MACE-MPA-0 (machine-learned potential) run on PtRhCu2 in I-4m2 (remark: without LO-TO splitting) finished: ω_max(Γ) = 203 cm^-1
PBEsol run on ScNi₂Si₂ in I4/mmm (remark: without LO-TO splitting) finished: ω_max(Γ) = 474 cm^-1
PET-MAD-S 1.6 (machine-learned potential) run on half-Heusler hafnium nickel tin (remark: without LO-TO splitting) finished: ω_max(Γ) = 229 cm^-1
PET-OMat-S (machine-learned potential) run on L10 AuCu in P4/mmm, +1.5% biaxial strain in the (001) plane (remark: without LO-TO splitting) finished: ω_max(Γ) = 186 cm^-1
rSCAN run on Al₂AsSb in P4̄m2, (001) biaxial strain, ε = +2% (remark: without LO-TO splitting) finished: ω_max(Γ) = 353 cm^-1
PBEsol run on antifluorite rubidium sulfide in Fm3̄m (remark: without LO-TO splitting) finished: ω_max(Γ) = 147 cm^-1
PBEsol run on L12 LuPt3 in Pm-3m (remark: without LO-TO splitting) finished: ω_max(Γ) = 171 cm^-1
PBEsol run on Na2HgO2 in I4/mmm (remark: without LO-TO splitting) finished: ω_max(Γ) = 622 cm^-1
PET-MAD-S 1.6 (machine-learned potential) run on RuAl₆ in R3̄ (remark: without LO-TO splitting) finished: ω_max(Γ) = 392 cm^-1
PBEsol run on CaMg2Bi2 in P-3m1, at 2 GPa (remark: without LO-TO splitting) finished: ω_max(Γ) = 244 cm^-1
PET-OMAD-S (machine-learned potential) run on MgZnSe₂ in P3m1 (remark: without LO-TO splitting) finished: ω_max(Γ) = 288 cm^-1
PBEsol run on RuAgCu₂ in P3m1 (remark: without LO-TO splitting) finished: ω_max(Γ) = 248 cm^-1
PET-MAD-S 1.6 (machine-learned potential) run on NbMo2 in I4/mmm (remark: without LO-TO splitting) finished: ω_max(Γ) = 248 cm^-1
PBEsol run on γ-copper(I) bromide in F4̄3m, at p = 1.5 GPa (remark: without LO-TO splitting) finished: ω_max(Γ) = 157 cm^-1; vs experimental value: CuBr (F-43m) at ambient pressure: highest zone-centre phonon = 135 cm⁻¹ (77 K, inelastic neutron scattering)
PET-OMat-S (machine-learned potential) run on ScAuAl in P6₃mc (remark: without LO-TO splitting) finished: ω_max(Γ) = 309 cm^-1
PBEsol run on rock-salt HfC in Fm-3m (remark: without LO-TO splitting) finished: ω_max(Γ) = 452 cm^-1
PBEsol run on NaCl-type lanthanum monosulfide, (001) biaxial strain, ε = -1.6% (remark: without LO-TO splitting) finished: ω_max(Γ) = 291 cm^-1
SevenNet-0 (machine-learned potential) run on Zn₂SSe in P3m1, (0001) biaxial strain, ε = +1.6% (remark: without LO-TO splitting) finished: ω_max(Γ) = 257 cm^-1
PET-OMAD-S (machine-learned potential) run on α-copper gallium oxide, at p = 5 GPa (remark: without LO-TO splitting) finished: ω_max(Γ) = 723 cm^-1; vs experimental value: CuGaO2 (rhombohedral delafossite, R-3m) at ambient pressure: highest zone-centre phonon = 729 cm⁻¹ (Raman spectroscopy)
PBEsol run on Ti₃Ni₂ in P3̄m1 (remark: without LO-TO splitting) finished: ω_max(Γ) = 261 cm^-1
LDA run on Li2AgAl in F-43m (remark: without LO-TO splitting) finished: ω_max(Γ) = 415 cm^-1
LDA run on rock-salt calcium sulfide in Fm3̄m, at p = 1 GPa (remark: without LO-TO splitting) finished: ω_max(Γ) = 250 cm^-1; vs experimental value: CaS (Fm-3m) at ambient pressure: highest zone-centre phonon = 229 cm⁻¹ (single crystal, infrared reflection)
r2SCAN run on TaBe₂ in Fd3̄m (remark: without LO-TO splitting) finished: ω_max(Γ) = 658 cm^-1
LDA run on CaCu5-type SrCu₅ in P6/mmm (remark: without LO-TO splitting) finished: ω_max(Γ) = 268 cm^-1